Calculated properties

body-centered cubic Mg was studied in r2SCAN, where its average volume per atom equals 22.6 Å³ per atom. In experiments on Mg (P63/mmc), the volume is 23.24 Å³/atom (diffraction).
wurtzite InAs (space group P63mc) was studied in LAK, where its average volume per atom equals 30.0 Å³ per atom. In experiments on InAs (F-43m), the volume is 27.79 Å³/atom (diffraction).